| Crystal | Space group | Case | Functional | Calculated band gap [eV] | expt. |
|---|---|---|---|---|---|
| cubic IrRhHgGa | F-43m | - | HSE06 | 0.00 | - |
| tetragonal Pb3ZnS4 | P4/mmm | - | HISS | 0.91 | - |
| monoclinic ordered Sn0.25Ge0.75S | Pm | fixed SnGe3Se4 cell | evGW0@PBEsol | 1.91 | Sn0.25Ge0.75S (Pnma): band gap 1.4 eV (nanostructure, diffuse reflectance) |
| tungstenite (tungsten(IV) sulfide) | P6_3/mmc | +1% (0001) biaxial strain | HSE06+D3(BJ) | 1.42 | WS2 (layered van der Waals crystal, P63/mmc): band gap 1.4 eV (300 K, ionic liquid-gated ambipolar transistor transfer curves) |
| MoPd4 | I4/m | +2% biaxial strain in the (001) plane | r2SCAN-L | 0.00 | - |
| monoclinic MgCdZn2S4 | Cm | (001) plane strained biaxially by +2.4%, remaining dimensions unchanged | HISS | 3.41 | - |
| cubic HfO2 (hafnium(IV) oxide) | Pa-3 | fixed PtO2 cell | HSE06 | 5.77 | unstrained HfO2 (phase not stated): band gap 5.8 eV (approximate) |
| AgAlSiSe4 | I-4 | -1% uniaxial strain along [001] | HSE06 | 2.85 | - |
| Y3C2 | P-3m1 | - | LDA | 0.00 | - |
| monoclinic Mg2ZrO4 | C2/m | - | QSGW | 7.41 | - |
| MgZnSi2P4 | I-4 | - | HSE06 | 2.02 | - |
| monoclinic Sc2Te3 (scandium sesquitelluride) | P2_1/m | - | r2SCAN | 0.57 | - |
| cubic ZrIrZnIn | F-43m | +2% axial strain along [110] at fixed cross-section | r2SCAN | 0.00 | - |
| anti-CdI2-type dititanium monoxide | - | +3% [11-20]/[1-100] shear strain | HSE06 | 0.00 | - |
| ScZr2Si | I-4m2 | on the lattice of ScZr2Al | HSE06 | 0.00 | - |
| rhombohedral Cd2Zn2S3Se | R3m | - | PBEsol | 1.08 | - |
| hexagonal ZnMoN2 | P6_3/mmc | -1.5% (10-10) biaxial strain | AM05 | 0.32 | - |
| monoclinic PSI | C2/m | - | DSH | 1.63 | - |
| trigonal ordered Mg0.5Hg0.5S | P3m1 | - | HSE06 | 1.46 | - |
| rhombohedral LaNiAuGa | R3m | - | HSE06 | 0.00 | - |
| rhombohedral Zn2SnSiO6 | R3 | - | HSE06 | 4.04 | - |
| tetragonal LuAg2 | I4/mmm | - | MS2 | 0.00 | - |
| tetragonal CaPt3Ga4 | P4/mmm | - | N12 | 0.00 | - |
| Pt2AgAu5 | I4/mmm | - | TM | 0.00 | - |
| cubic MoSnO4 | P2_13 | - | r2SCAN+rVV10 | 3.10 | - |
| K2CdSnBi2 | P3m1 | on the lattice of K2PbSnBi2 | HSE06 | 0.00 | - |
| rhombohedral ordered Cd0.5Zn0.5S | R3m | - | r2SCAN | 1.79 | - |
| tetragonal B2PAs | P-4m2 | -3.6% axial strain along [100] at fixed cross-section | GFN1-xTB (tight binding) | 1.25 | - |
| hexagonal CaCuB | P-6m2 | - | r2SCAN+rVV10 | 0.00 | - |
| cubic Cu3AsS4 | P-43m | (001) plane strained biaxially by +2.4%, remaining dimensions unchanged | PBEsol | 0.00 | unstrained Cu3AsS4 (phase not stated): band gap 1.24 eV (298 K) |
| monoclinic CdSnO3 (cadmium metastannate) | P2_1/m | - | HSE12 | 2.91 | CdSnO3 (perovskite): band gap 3.0 eV |
| tetragonal Ti2Rh | I4/mmm | +1% (100) biaxial strain | HSE06 | 0.00 | unstrained Ti2Rh (phase not stated): band gap 0 eV (a metal, no gap) |